Simulation summary

compound  symmetry  case  method  remark  result  expt.
hexagonal CsScS$_2$  P6$_3$/mmc  -  HISS  without LO-TO splitting  highest zone-center phonon frequency 384 cm-1  -
trigonal Pd$_3$Ge$_2$  P$\bar{3}$m1  -  DFT-PBEsol  -  volume 16.0 Å³/atom  -
ZrCoSi  P4/nmm  -  DFT (LDA)  -  volume 14.4 Å³/atom  -
monoclinic CaTeO$_4$  P2/c  -  DFT (r2SCAN)  -  density 4.876 g/cm³; mean distance to the nearest neighbour 1.964 Å; lattice constant a 5.187 Å; lattice constant b 5.835 Å; lattice constant c 5.226 Å; β of the conventional cell 94.05 °  -
cubic LaNiBi  F$\bar{4}$3m  -  hybrid DFT (HSE06)  -  calculated band gap 0.59 eV  -
trigonal Hf$_2$CoPdGe$_2$  P3m1  -  DFT-PBEsol  without LO-TO splitting  highest zone-center phonon frequency 251 cm-1  -
rhombohedral ZnAlAsSe  R3m  (0001) biaxial strain, ε$_∥$ = -1.5%, ε$_⊥$ = 0  hybrid DFT (HSE06)  -  calculated band gap 2.55 eV  -
tetragonal MgZn$_4$Te$_5$  I$\bar{4}$m2  -  PET-MAD-S 1.6 (machine-learned potential)  -  elastic constant C44 27.85 GPa; Poisson's ratio (Hill average) 0.292; longitudinal speed of sound in a polycrystal 3.733 km/s; transverse speed of sound in a polycrystal 2.022 km/s; elastic Debye temperature 217.5 K  -
triclinic Te$_2$O$_3$F$_2$  P$\bar{1}$  (001) biaxial strain, ε$_∥$ = +2%, ε$_⊥$ = 0  HSE06+D3(BJ)  -  calculated smallest direct gap 4.910 eV; energy relative to the unstrained cell 2.591 meV/atom; mean in-plane stress, positive in tension 1.345 GPa  -
SnGeBi2Te5  R3m  +2.4% uniaxial strain along [1-100]  r2SCAN+rVV10  without LO-TO splitting  highest zone-center phonon frequency 171 cm-1  -
zinc-blende ZnS  F$\bar{4}$3m  -  hybrid DFT (HSE06)  -  volume 20.0 Å³/atom  volume = 19.09 Å³/atom (diffraction)
cubic Ir$_3$In  Pm$\bar{3}$m  -  hybrid DFT (HSE06)  -  Poisson's ratio (Hill average) 0.354; longitudinal speed of sound in a polycrystal 4.611 km/s; transverse speed of sound in a polycrystal 2.189 km/s; elastic Debye temperature 295.5 K  -
rhombohedral ScGaN$_2$  R$\bar{3}$m  -  DFT (LDA)  -  volume 10.0 Å³/atom  -
CaTl2Te4  Cccm  on the lattice of CaIn2Te4  AM05  -  density of states within about 0.4 eV of the Fermi level 0.227 states/eV per atom  -
Cu3Si  P4/mmm  on the lattice of Ru3Si  DFT (r2SCAN)  -  density of states within about 0.2 eV of the Fermi level 0.278 states/eV per atom; mean Fermi velocity 8.532 10⁵ m/s; Drude plasma energy (mean over directions) 7.545 eV; Drude plasma energy (in the basal plane) 7.855 eV; Drude plasma energy (along c) 6.884 eV; resistivity times mean free path, ρλ (mean over directions) 8.677 10⁻¹⁶ Ω m²  -
LiMgAu2  Cmmm  -  HSE03  -  volume 16.4 Å³/atom  -